First-principles data

CrPuB2O6 (R-3, No. 148); r2SCAN+U; volume: 11 Å³/atom
GaRh2YGd (Imm2, No. 44); DFT (r2SCAN); volume: 20 Å³/atom
Pd2TiSb (P4/mmm); DFT (r2SCAN); volume: 17 Å³/atom
Ag4Zn5Al2 (P2/m); DFT (r2SCAN); volume: 16 Å³/atom
CdH2S2O8 (P21/c, No. 14); r2SCAN+rVV10; volume: 11 Å³/atom
FeClO2 (P2/c, No. 13); r2SCAN+U; volume: 13 Å³/atom
Ir2Rb3H9 (P63/mmc, No. 194); DFT (r2SCAN); volume: 16 Å³/atom
Sn2SrF11 (Cmmm, No. 65); DFT (r2SCAN); volume: 17 Å³/atom
CaAsO2I (P21/m, No. 11); DFT (r2SCAN); volume: 21 Å³/atom
GaCo2Sm6 (Immm, No. 71); DFT (r2SCAN); volume: 26 Å³/atom
Zn3As2O6 (zinc orthoarsenite) (P21/c, No. 14); DFT (r2SCAN); volume: 15 Å³/atom; vs experiment: volume = 15.22 Å³/atom (120 K, diffraction)
Mo2O11P2 (Pnma, No. 62); DFT (r2SCAN); volume: 14 Å³/atom; vs experiment: volume = 13.79 Å³/atom (diffraction)
IrRh2Mo (Cmcm, No. 63); DFT (r2SCAN); volume: 14 Å³/atom
FeMn22C6 (Fm-3m, No. 225); DFT (r2SCAN); volume: 11 Å³/atom
PtIrBa4 (C2/c, No. 15); r2SCAN+rVV10; volume: 42 Å³/atom
PuNaFr2I6 (Fm-3m, No. 225); r2SCAN+U; volume: 48 Å³/atom
Pd8Ga2Bi (C2/m); DFT (r2SCAN); volume: 16 Å³/atom
Co5MoTi6 (Cmmm, No. 65); DFT (r2SCAN); volume: 14 Å³/atom
BaCaAu (Pbca); DFT (r2SCAN); volume: 36 Å³/atom
PuTl2LiF6 (Pmmn, No. 59); r2SCAN+U; volume: 18 Å³/atom
MnY2O2Se2 (C2/m, No. 12); DFT (r2SCAN); volume: 18 Å³/atom
Cu3Ni (Imm2, No. 44); DFT (r2SCAN); volume: 11 Å³/atom
MnCaCsBr5 (C2/c, No. 15); r2SCAN+U+rVV10; volume: 37 Å³/atom
UP2O8Cl (C2/m, No. 12); DFT (r2SCAN); volume: 17 Å³/atom